Calculated properties

- Sn2Ge2SSe3 in Pm, (001) biaxial strain, ε = +1.6%: rev-vdW-DF2 (remark: doubtful: the k-points may have missed a band edge, or a crossing of bands) mean electron mass 0.26 m_e
- AgCs2SbI6 in P4/mmm: PET-OMAD-S (machine-learned potential) shear modulus (Hill average) 8.96 GPa, Young's modulus (Hill average) 23.30 GPa, elastic constant C11 43.25 GPa, elastic constant C12 10.67 GPa, elastic constant C13 9.77 GPa, elastic constant C33 30.64 GPa
- Sb2Te3, sheet, +2% biaxial strain in its plane: LDA ionization energy 5.3 eV
- HfTaSe4 in P2/m, +1.2% biaxial strain in the (100) plane: PBE+D3(BJ) (remark: without LO-TO splitting) top optical phonon 240 cm-1
- V5CN4 in I4/m: revTPSS density of states at the Fermi level 0.750 states/eV per atom
- TiO2 in Fd-3m, at 1.5 GPa: rigid-ion Morse (force field) volume 23 Å³/atom; vs observed: TiO2 (P42/mnm) at ambient pressure: volume = 10.41 Å³/atom (diffraction)
- Mn3RuSi4 in R3, at 4 GPa: SevenNet-0 (machine-learned potential) volume 12 Å³/atom
- MoTi3Si4 in Pm: PET-OMat-S (machine-learned potential) energy of formation -0.6 eV/atom